First-principles data

With HSE06 hybrid DFT, we obtain for Nb3Mo2WC2N4 [Cm, monoclinic] a calculated bandgap energy of 0.00 eV.
With HSE06 hybrid DFT, we obtain for CsMgF3 [Pm-3m, cubic] (I4/mcm symmetry prior to optimization) a calculated bandgap energy of 9.01 eV.
Calculations on BaRu2GeP [I4mm, tetragonal] with PBEsol+DMFT yield a calculated bandgap energy of 0.00 eV.
With MN12-SX, we obtain for K2SrPbSi2O7 [P3, trigonal] (with the lattice vectors of K2SrPbGe2O7) a calculated bandgap energy of 4.27 eV.
Calculations on Ta3Mn5Co3Zn [P3m1, trigonal] with HSE12s yield a calculated bandgap energy of 0.00 eV.
Calculations on Ba2SrTi3O9 [Cm] with PBE0 yield a calculated bandgap energy of 4.27 eV.
Calculations on C7H11NO5 [P-1, triclinic] (uniaxially strained by -1% along [010]) with r²SCAN+D3(BJ) yield a calculated bandgap energy of 2.98 eV.
In the lab, Sb2SSe2 (alloy, Pnma) shows a band gap of 1.25 eV (nanostructure, optical absorption). With HSE03, we obtain for Sb2SSe2 [P-3m1] a calculated bandgap energy of 0.23 eV.
When SnS0.75Se0.25 (alloy, orthorhombic, Pnma) is measured, the smallest direct gap is 1.2 eV (film, UV-Vis transmission). Calculations on Sn4S3Se [Amm2, orthorhombic] (external pressure of 3 GPa) with HSE06 hybrid DFT yield a calculated bandgap energy of 0.28 eV.
Calculations on GaAlSe3 [Cmc21] (+2% uniaxial strain along [001]) with DD-RSH-CAM yield a calculated bandgap energy of 1.98 eV.
Calculations on C16H10ZnN4O2 [P-1] with HSE06+D3 yield a calculated bandgap energy of 3.49 eV.
With HSE06 hybrid DFT, we obtain for La2Cu2O5 [Pbam] (+1.2% biaxial strain in the (001) plane) a calculated bandgap energy of 0.00 eV.
Calculations on La2TaNbO8 [C2, monoclinic] (under biaxial strain of -1.6% in the (100) plane) with evGW0@r²SCAN yield a calculated bandgap energy of 5.85 eV.
Calculations on ZrTiSnS6 [R3, rhombohedral] (under biaxial strain of +2% in the (0001) plane) with HSE12s yield a calculated bandgap energy of 1.14 eV.
With PBEsol+DMFT, we obtain for NiAuIn4 [P4/mmm, tetragonal] a calculated bandgap energy of 0.00 eV.
With GW (G0W0@r²SCAN), we obtain for AuCl3 [P21/c, monoclinic] (under biaxial strain of +1.5% in the (001) plane) a calculated bandgap energy of 3.19 eV.